DFT results

Y2ZnSnN4 (Pm) by r2SCAN meta-GGA (remark: doubtful) -> hole mass (harmonic mean over directions) 0.248 m_e
ZnGeN2 (R-3m, rhombohedral) by SevenNet-l3i5 (machine-learned potential) -> bulk modulus 207 GPa
ordered In0.5Ga0.5S (P21/m, monoclinic), (010) biaxial strain, ε∥ = +2.4%, ε⊥ = 0 by DFT (PBEsol) -> energy relative to the unstrained cell 3.885 meV/atom, mean in-plane stress, positive in tension 0.885 GPa
SrGdZn2Ga2 (P-3m1, trigonal) by PET-OMat-S (machine-learned potential) -> bulk modulus 47 GPa
YB2 (Cmcm, orthorhombic) by DFT (PBEsol) -> volume 13.5 Å³/atom [experiment: YB2 (P6/mmm): volume = 12.12 Å³/atom (diffraction)]
LuScSi2O7 (C2, monoclinic) by AM05 (remark: doubtful: it includes the strain energy of another functional's geometry) -> formation energy -3.32 eV/atom
NbVAu2 (P4/mmm, tetragonal), under biaxial strain of -0.75% in the (110) plane by HSE06 hybrid DFT -> computed band gap 0.00 eV
ScV3Ru4 (P4/mmm, tetragonal) by DFT (PBEsol) -> lattice constant a 4.256 Å, lattice constant c 6.049 Å, density 9.123 g/cm³, mean distance to the nearest neighbour 2.598 Å
Ti2TaNbC4 (Pmm2, orthorhombic) by vdW-DF3-opt1 -> volume 10.6 Å³/atom
InAlBSb3 (Cm) by HSE06 hybrid DFT -> volume 27.2 Å³/atom
CuTe2 (Pnnm) by DFT (PBEsol) -> volume 23.8 Å³/atom
Ba2AlAsO6 (Fm-3m, cubic) by HSE06 hybrid DFT -> density 6.721 g/cm³, mean distance to the nearest neighbour 2.065 Å, lattice constant a 7.758 Å, mean distance from the As site to its 6 nearest neighbours 1.881 Å